monoclinic MgCoO2 (Cm), (100) plane strained biaxially by -1%
functional: rigid-ion Morse (force field)
atomic volume: 12 A^3/atom

cubic Fe4C (Pm-3m)
functional: PW91
N(E) within ~0.2 eV of E_F: 1.112 states/eV per atom
spin polarization P close to the Fermi level: -50.47 %
largest on-site spin moment: 2.929 Bohr magnetons

L11 PtCo (R-3m)
functional: EAM (force field)
atomic volume: 13 A^3/atom
observed: PtCo (P4/mmm): volume 13.34 Å³/atom (diffraction)

monoclinic Cs2LiGaH4F2 (C2/m), uniaxially strained by +1% along [001]
functional: PBEsol
atomic volume: 16 A^3/atom

hexagonal WSSe (P-6m2), (0001) plane strained biaxially by +3%
functional: PBE+D3(BJ)
calculated lowest direct band-gap energy E_dir: 1.175 eV
observed: WSSe (alloy, P63/mmc): optical gap 1.77 eV (1 layer, micro-photoluminescence peak)

tetragonal Y3Sn6N11 (P4bm)
functional: r2SCAN
average electron effective mass: 0.23 m_e

monoclinic HfZrMo4N6 (C2/m)
functional: PET-OMat-S (machine-learned potential)
formation energy per atom: -0.8 eV per atom

tetragonal MgNb2O6 (P42/mnm)
functional: PBE
remark: doubtful: it includes the strain energy of another functional's geometry
formation energy per atom: -2.6 eV per atom
observed: MgNb2O6 (Pbcn): formation enthalpy -2576 kJ/mol, or -2.966 eV/atom (powder, DSC heat of reaction of MgO with Nb2O5)

tetragonal TiSiO4 (I-4)
functional: PBE
a: 5.621 Å
length of lattice vector c: 7.951 Å
D_calc: 1.850 g/cm^3
avg. NN distance r_NN: 1.662 Å
shortest bond length from Ti to its first coordination sphere: 1.810 Å
d_max from Ti to its first coordination shell: 1.810 Å

antiperovskite Sc3InN (Pm-3m), -4.5% biaxial strain in the (001) plane, other dimensions held
functional: PBEsol
avg. NN distance r_NN: 2.303 Å
shortest bond length from In to its first coordination sphere: 2.982 Å
d_max from In to its first coordination shell: 3.053 Å

GeSi3 (R3m), +1.2% uniaxial strain along [0001]
functional: PBEsol
hole effective mass (harmonic mean over directions): 0.196 m_e
E_strain: 1.506 meV/atom
applied uniaxial stress (σ > 0 for tension): 1.998 GPa

diamond-cubic Ge (Fd-3m)
functional: r2SCAN
remark: without LO-TO splitting
top zone-centre optical mode: 299 1/cm
observed: highest zone-centre phonon 300 cm⁻¹ (at room temperature, by Raman spectroscopy, on intrinsic Ge)

rhombohedral MgB2CrO6 (R-3)
functional: PBE+U
largest on-site spin moment: 2.240 Bohr magnetons

B2 CoGa (Pm-3m)
functional: LDA
remark: without LO-TO splitting
top zone-centre optical mode: 249 1/cm

tetragonal Na3ScF2Br4 (I4/mmm)
functional: PBE
hole effective mass (harmonic mean over directions): 2.786 m_e

cubic Mg3CdO4 (Pm-3m)
functional: PBE
average electron effective mass: 0.25 m_e